First-principles data

| Compound | Symmetry | Theory | V/N [A^3/atom] | observed |
|---|---|---|---|---|
| wurtzite aluminium phosphide | P6_3mc, hexagonal | DFT (PBE) | 20.9 | - |
| HfMoN2 | P4/mmm, tetragonal | DFT (PBEsol) | 10.6 | - |
| GaAl6N7 | R3m, rhombohedral | PET-OMAD-S+D3(BJ) (machine-learned potential) | 10.4 | - |
| B1 zinc(II) oxide | - | PBE+D3(BJ) | 9.9 | ZnO (P63mc): volume = 11.90 Å³/atom (298 K, diffraction) |